Computed values

Within mBEEF, antiperovskite Sc3InN (Pm-3m) is found to have a calculated energy band gap of 0.0 eV.
Sc6Al2O (Fm-3m) was studied in DFT-PBEsol, where its calculated energy band gap equals 0.0 eV.
LaCuSb (P63/mmc) was studied in r2SCAN+SOC, where its calculated energy band gap equals 0.0 eV.
NaBa2Sr2B3N6 (#69) (with the lattice vectors of NaSr2Pb2B3N6) was studied in revTPSS, where its calculated energy band gap equals 2.2 eV.
Within DFT-HSE06, ZnBr2 (zinc bromide) (#122) is found to have a calculated energy band gap of 4.6 eV.
Within GLLB-SC, Sr2SiGeH12 (#166) (biaxial ε∥ = +1.2%, (0001) plane) is found to have a calculated energy band gap of 3.0 eV.
ScSH (#187) was studied in QSGW, where its calculated energy band gap equals 2.2 eV.
Within HSE12s, Ca2Pd4As3Sb (P-4m2) is found to have a calculated energy band gap of 0.0 eV.
the K-Cu-Bi compound KCu4Bi3 (#123) was studied in DFT-HSE06, where its calculated energy band gap equals 0.0 eV.
Ta2WMoSe8 (P-6m2) (-0.8% uniaxial strain along [11-20]) was studied in HSE06+D3(BJ), where its calculated energy band gap equals 0.0 eV.
Within SOGGA11, NpMn2 (Fd-3m) is found to have a calculated energy band gap of 0.0 eV.
Within DFT-PBEsol, hawleyite (CdS) (+1% uniaxial strain parallel to [110]) is found to have a calculated energy band gap of 1.0 eV. In experiments on unstrained CdS (sphalerite, F-43m), the band gap is 2.4 eV.
Sc2NO (R-3m) was studied in DFT-HSE06, where its calculated energy band gap equals 0.0 eV.
Within LAK, PbSi2Ge3 (#22) is found to have a calculated energy band gap of 0.3 eV.
beta-SrSi2 (I41/amd) was studied in DFT (LDA), where its calculated energy band gap equals 0.0 eV. In experiments on SrSi2 (P4332), the band gap is 0.04 eV (polycrystal, electrical transport).
Within LDA (VWN), the Mg-Rh-Pt compound Mg6RhPt5 (#65) is found to have a calculated energy band gap of 0.0 eV.
B1 KBr (+3% uniaxial strain parallel to [111]) was studied in evGW0@r2SCAN, where its calculated energy band gap equals 7.7 eV. As measured, unstrained KBr (Fm-3m) has a band gap of 7.6 eV.
Within DFT (LDA), Ag2Al2S3Te (C2) (+1.6% uniaxial strain along [001]) is found to have a calculated energy band gap of 1.4 eV.
Within DFT-PBEsol, ZnCd4Se2Te3 (Cm) (on the lattice of ZnHg4Se2Te3) is found to have a calculated energy band gap of 0.3 eV.
Within HISS, the Sr-Ni-Ga compound SrNi2Ga2 (#139) (remark: doubtful: it relaxed to a cell whose proportions differ from the given one's by over 8%) is found to have a calculated energy band gap of 0.0 eV.
Within B3LYP, Al4Se4BrClI2 (#1) (with the lattice vectors of Al4Te4BrClI2) is found to have a calculated energy band gap of 3.1 eV.
Within DFT-HSE06, the Ru-Co-Cu-Al compound RuCoCuAl (#99) (strained +4.5% in shear between [001] and [110]) is found to have a calculated energy band gap of 0.0 eV.
Within PBEsol+SOC, double perovskite Ba2MoNiO6 (#225) (remark: not the ground state) is found to have a calculated energy band gap of 0.7 eV.
Within DFT-r2SCAN, TaTi3Co12 (Immm) (at 1.5 GPa) (remark: doubtful) is found to have a calculated energy band gap of 0.0 eV.
Within r2SCAN-L, Rb2Sc2Bi2S (rubidium scandium bismuth sulfide) (#139) is found to have a calculated energy band gap of 0.0 eV.
C6H17AsN2O5 (P-1) was studied in DFT-r2SCAN, where its calculated energy band gap equals 4.5 eV.
C4H4Cl2 (#2) was studied in DD-RSH-CAM, where its calculated energy band gap equals 5.4 eV.
the Ta-V-Ni-Mg compound TaV2Ni6Mg3 (#65) was studied in r2SCAN+rVV10, where its calculated energy band gap equals 0.0 eV.
Mn6C2O (#136) was studied in DFT-HSE06 (remark: doubtful: the cell isn't fully relaxed), where its calculated energy band gap equals 0.0 eV.
ZnPtF6 (zinc platinum fluoride) (#163) was studied in DD-r2SCANH, where its calculated energy band gap equals 6.4 eV.
Within DFT (LDA), the Fe-Ru-Ni compound Fe3RuNi8 (#12) is found to have a calculated energy band gap of 0.0 eV.
Within DFT-PBEsol, the Ba-Sn compound Ba3Sn5 (#63) is found to have a calculated energy band gap of 0.0 eV.